First-principles data

SevenNet-0 (machine-learned potential) gives Fe5CoPtNi in No. 123 a formation energy from the elements of -0.1 eV atom⁻¹.
DFT (PBE) predicts that BaFe2TiO6 in R3 (+2% uniaxial strain along [0001]) (remark: doubtful) has a conduction-band effective mass of 3.95 m0.
PET-OMAD-S (machine-learned potential) gives ordered In0.5Ga0.5Se in No. 123 (under biaxial strain of +4.5% in the (001) plane, other dimensions fixed) a lowest q = 0 optical phonon frequency ν_opt (minus sign if imaginary) of -40.49 cm-1.
DFT (r2SCAN) gives NiAg2Al5 in No. 25 a DOS near E_F (about ±0.2 eV) of 0.331 states/eV per atom.
DFT (PBE) gives Co in No. 225 a single-crystal elastic constant C12 of 170.5 GPa, a single-crystal elastic constant C44 of 142.8 GPa and a maximum local spin moment of 1.680 Bohr magnetons. In experiments on it, the C12 is 160 GPa (298 K) and the C44 is 92 GPa (298 K). In experiments on Co (cubic close-packed (fcc), nanocrystalline, Fm-3m), the ordered moment is 1.8 μB (film, 21.6 nm, for Co, 300 K, SQUID magnetometry).
DFT (PBEsol) predicts that Sn2C3Si3 in No. 8 (+2.25% [001] uniaxial strain) has an atomic volume of 15 A^3/atom.
MACE-MPA-0 (machine-learned potential) predicts that Hf2CoPt3Si4 in No. 21 has an atomic volume of 15 A^3/atom.
optB88-vdW predicts that 3R-CuRhO2 (-1.6% [1-100] uniaxial strain) (remark: doubtful) has a directional harmonic mean hole mass ⟨1/m_h*⟩⁻¹ of 1.977 m0.
DFT-LDA gives MnFe3Co2Ni2 in No. 69 (remark: doubtful: it includes the strain energy of another functional's geometry) a formation energy from the elements of 0.2 eV atom⁻¹.
DFT (PBE) predicts that FeNi in No. 166 has a net magnetic moment μ of 1.5 μB/atom. When Fe0.5Ni0.5 (alloy, Fm-3m) is measured, the saturation moment per atom is 1.65 μB (magnetisation).
DFT (PBEsol) gives KScZr2O6 in Pmm2 (at 12 GPa) (remark: doubtful) a directional harmonic mean hole mass ⟨1/m_h*⟩⁻¹ of 2.214 m0.
PET-MAD-S 1.6 (machine-learned potential) predicts that Al2AsSb in R3m (-2% uniaxial strain along [11-20]) has a strain energy E_s of 2.820 meV per atom and a longitudinal stress in uniaxial tension (+) or compression (−) of -1.701 GPa.
PET-OMAD-S (machine-learned potential) gives YScAlN3 in No. 8 (+1% [010] uniaxial strain) an atomic volume of 11 A^3/atom.
DFT (PBE) predicts that Ga in No. 225 has a calculated E_g of 0.0 eV. Measurements on Ga (phase not stated) find a band gap of 0 eV (a metal, no gap).
DFT (PBEsol) predicts that ZrV3N4 in Pm-3m has a bulk modulus B of 308 GPa.
MACE-MPA-0 (machine-learned potential) predicts that a nanosheet of NbMoS4 has a formation energy from the elements of -0.9 eV atom⁻¹.